Calculated properties

Crystal; Symmetry; Case; Functional; Volume per atom [Å³ per atom]; experiment
TaZrO4F; P2221; -; r²SCAN; 13.3; -
GdNbO4 (gadolinium niobate); I41/amd; -; HSE; 15.0; -
magnesium metasilicate post-perovskite; Cmcm; [010] axis strained uniaxially by +2%; PET-OMat-S (machine-learned potential); 8.5; unstrained MgSiO3 (Pbca): volume = 10.42 Å³/atom (diffraction)
BPO4 (boron phosphate); F-43m; -; MS0; 13.1; BPO4 (P3121): volume = 9.48 Å³/atom (diffraction)
Td-tungsten diselenide; Pmn21; -; PET-OMat-S+D3(BJ) (machine-learned potential); 20.4; WSe2 (P63/mmc): volume = 20.26 Å³/atom (diffraction)
In2Bi2STe5; R3m; -; rVV10; 32.8; -
In2Tl2Rb3CsTe4; Pm; -; PBE0-1/3; 43.4; -
AlGa2B2P5; Cm; -; r2SCANh+SOC; 16.5; -
In5AsSb4; R3m; -; r²SCAN; 33.9; -
Bi2OS2; P4/nmm; -; DFT-LDA; 21.1; -
NiCo5Pd2Ge4; Fmm2; -; SevenNet-0 (machine-learned potential); 13.1; -
Bi2Cd4O; I4/mmm; -; r²SCAN; 23.9; -
CsTlBa2Br6; R3; -; r²SCAN; 45.5; -
Ag2ScY; P4/mmm; -; HSEsol; 21.4; -
LiCdSeI; R3m; -; PET-OMat-S (machine-learned potential); 31.3; -
AgScSe2; P-3m1; at a pressure of 3 GPa; PET-OMAD-S (machine-learned potential); 20.0; -